MnFe₂CoNi₂ in P2/m was studied in WC, where its calculated energy band gap equals 0.00 eV.

Within HSE06, a sheet of SnGe3Se4 in P21/m (1 layer) is found to have a calculated energy band gap of 1.51 eV.

Co₂IrAl₃ in P-3m1 was studied in PBE, where its calculated energy band gap equals 0.00 eV.

Within LDA, the (010) surface of CsK4 in C2/m (11.0 Å film) is found to have a calculated energy band gap of 0.00 eV.

Experiment gives PbI2 (hexagonal, P-3m1) a band gap of 2.32 eV (298 K). Within HSE06@PBE, 6R-PbI₂ in R-3m is found to have a calculated energy band gap of 2.82 eV.

Experimentally, bulk MgGeO3 (Pbca) has an optical gap of 5.68 eV (polycrystal, 295 K, diffuse reflectance). A (001)-oriented surface of MgGeO₃ in C2/m (22.9 Å film) was studied in PBE0, where its calculated energy band gap equals 3.79 eV.

In experiments on Na3Bi (6-layer polytype, P63/mmc), the band gap is 0.07 eV (film, 3 layers, 4.5 K, scanning tunnelling spectroscopy). hexagonal Na₃Bi in P6₃/mmc was studied in HSE06, where its calculated energy band gap equals 0.24 eV.

Cd₂ZnTe₃ in Pm was studied in LDA, where its calculated energy band gap equals 0.53 eV.

ScGeSbSe₄ in Cm was studied in PBE (remark: doubtful: the gap is so narrow that the bands may be crossed or inverted), where its calculated energy band gap equals 0.06 eV.

Experimentally, bulk LiSi2N3 (Cmc21) has a band gap of 6.4 eV (powder). Within r2SCAN, a (110)-oriented surface of LiSi₂N₃ in Cmc2₁ (9.2 Å film) is found to have a calculated energy band gap of 4.17 eV.

Experiment gives InTe (P63/mmc) a band gap of 1.8 eV (film, 2 layers, scanning tunnelling spectroscopy). A 2D form of InTe in P-6m2 (3 layers) was studied in PBE+D3, where its calculated energy band gap equals 0.74 eV.

Within HSE06@PBE, a (11-20)-oriented surface of ordered Al₀.₅Ga₀.₅N in P3m1 (7.9 Å film) is found to have a calculated energy band gap of 3.29 eV.

Within HSE06@PBE, Sr2PbO4-type Cd₂SnO₄ is found to have a calculated energy band gap of 2.01 eV.

Cd₂ZrTiO₆ in R3 was studied in HSE06, where its calculated energy band gap equals 3.81 eV.

ScGaAlN₃ in I4mm was studied in HSE03, where its calculated energy band gap equals 1.75 eV.

A (010)-oriented surface of Ga₅AlAs₆ in Cm (12.2 Å film) was studied in HSE06@PBE, where its calculated energy band gap equals 1.57 eV.